Calculated properties

MS2 gives AsBrW (P3m1, no. 156) (remark: doubtful: it includes the strain energy of another functional's geometry) an energy difference ΔE with respect to the P63mc ordered configuration of 142.3 meV per atom.
In experiments on MgSiO3 (enstatite, Pbca), the band gap is 8.8 eV (300 K, normal-incidence specular reflectance). MS2 gives akimotoite (MgSiO3) (R-3) a computed direct band gap of 6.830 eV.
MACE-MPA-0 (machine-learned potential) predicts that cadmium tin phosphide chalcopyrite (remark: without LO-TO splitting) has a highest phonon wavenumber at q = 0 (without LO–TO splitting) of 314 cm⁻¹.
PET-OMat-S (machine-learned potential) gives Hg3MgSeTe3 (P4/mmm, no. 123) a volume of 28 Å³/atom.
LDA gives calcium digermanide (CaGe2) (I4/mmm, no. 139) (remark: doubtful: it includes the strain energy of another functional's geometry) a ΔEf of -0.4 eV atom⁻¹.
HSE06 predicts that InGaAsP (R3m) has a computed band-gap energy of 0.7 eV.
PET-OMAD-S (machine-learned potential) gives vanadium pentasulfide (V2S5) (I4/mmm, no. 139) a volume of 28 Å³/atom.
PBEsol predicts that HfO7Si2Zn (C2, no. 5) has a conduction-band effective mass of 0.49 mₑ.
LDA gives As2Ge2Te5 (P-3m1, no. 164) ([11-20] axis strained uniaxially by +1.5%) a strain-induced change in total energy of 1.421 meV per atom and a σ_uniaxial (tensile > 0) of 1.183 GPa.
LDA gives AlB3In2N6 (P3m1, no. 156) a volume of 11 Å³/atom.
PBEsol predicts that TaNbO5 (Pmm2) (+1.12% shear strain between [100] and [001]) has a computed direct band gap of 2.573 eV.
WC predicts that AlIn2N4Sc (Cm, no. 8) ([100] axis strained uniaxially by +2%) (remark: doubtful) has a harmonic mean of the directional hole effective masses of 1.605 mₑ.
Experiment gives unstrained CuSe2O5 (C2/c) a volume of 13.97 Å³/atom (292 K, diffraction). r2SCAN+D3(BJ) gives copper diselenite (CuSe2O5) (C2/c, no. 15) (biaxial ε∥ = +1.5%, (010) plane) (remark: not the ground state) a volume of 14 Å³/atom.
PBEsol predicts that GaInO6Zn3 (R3m, no. 160) ([1-100] axis strained uniaxially by +3.6%) has a volume of 12 Å³/atom.
PBEsol gives InN4Sc2Y (I4/mmm, no. 139) an arithmetic mean of the Voigt and Reuss shear moduli of 122.2 GPa, an aggregate Young's modulus Y (VRH) of 301.7 GPa, an elastic stiffness coefficient c11 of 342.1 GPa, an elastic stiffness coefficient c12 of 100.2 GPa and an elastic stiffness coefficient c13 of 120.2 GPa.
GFN1-xTB (tight binding) gives FeSi-type cobalt monosilicide a softest optical mode frequency at q = 0 (negative if unstable) of 165.9 cm⁻¹.
PBEsol gives Ni2Ti2P3F3 (R3) a computed band-gap energy of 0.0 eV.
PBE predicts that CsGe3P3 (Pmc2_1, no. 26) has a ΔEf of -0.2 eV atom⁻¹.
PBE+D3(BJ) predicts that YBiTe3 (R3m) (+0.8% biaxial strain in the (0001) plane) has a computed direct band gap of 0.882 eV.
PBE predicts that CCr2Ge MAX phase (P6_3/mmc, no. 194) has a ΔEf of -0.1 eV atom⁻¹.
MACE-MPA-0+D3(BJ) (machine-learned potential) gives titanium orthosilicate (TiSiO4) (P2, no. 3) (remark: without LO-TO splitting) a highest phonon wavenumber at q = 0 (without LO–TO splitting) of 1097 cm⁻¹.
r2SCAN predicts that Fe2LiO4Sc (P4/mmm, no. 123) (pressure: 8 GPa) has a net magnetic moment μ of 0.8 μB per atom.
PBE gives Zr3GeO8 (C2/m) (remark: without LO-TO splitting) a highest phonon wavenumber at q = 0 (without LO–TO splitting) of 752 cm⁻¹.
bond-order (force field) gives Cd2Te3Zn (I-4m2, no. 119) (-3% strain along the [001] axis, no transverse cell relaxation) a softest optical mode frequency at q = 0 (negative if unstable) of 59.94 cm⁻¹.
MACE-MPA-0 (machine-learned potential) predicts that GaIn3N4 (P3m1, no. 156) has a volume of 15 Å³/atom.
In experiments on Se (P3121) at ambient pressure, the volume is 27.26 Å³/atom (diffraction). LDA gives trigonal selenium (P3_221, no. 154) (pressure: 1 GPa) a volume of 22 Å³/atom.
PBEsol gives O6RuSr2Ti (P4/mmm, no. 123) a near-Fermi-level density of states (DOS, window half-width ≈ 0.2 eV) of 0.351 states/eV per atom, an electron spin polarization in an energy window around EF of 18.26 % and a maximum site-projected spin moment of 0.343 μ_B.
r2SCAN predicts that GdPtSb (F-43m) has a net magnetic moment μ of 2.3 μB per atom.
Stillinger-Weber (force field) predicts that HgTe2Zn (P3m1, no. 156) has a volume of 31 Å³/atom.
r2SCAN predicts that Hf2N3W (Immm, no. 71) (pressure: 12 GPa) has a computed band-gap energy of 0.0 eV.
PBEsol gives CoCuSi4 (R-3m, no. 166) a cell parameter a of 3.853 angstrom, a c-axis lattice parameter of 18.83 angstrom, a crystal density of 4.833 g/cm^3, a mean nearest-neighbor separation of 2.312 angstrom, a minimum distance from Co to its nearest neighbors of 2.274 angstrom and a maximum first-shell bond length around cobalt of 2.330 angstrom.
PBEsol gives BaO7Pb2Zr (Imma, no. 74) a crystal density of 7.861 g/cm^3, a mean nearest-neighbor separation of 2.193 angstrom, a cell parameter a of 7.439 angstrom, a cell parameter along the b axis of 7.690 angstrom, a c-axis lattice parameter of 11.15 angstrom and an average of the 6 shortest interatomic distances from the Pb site of 2.180 angstrom.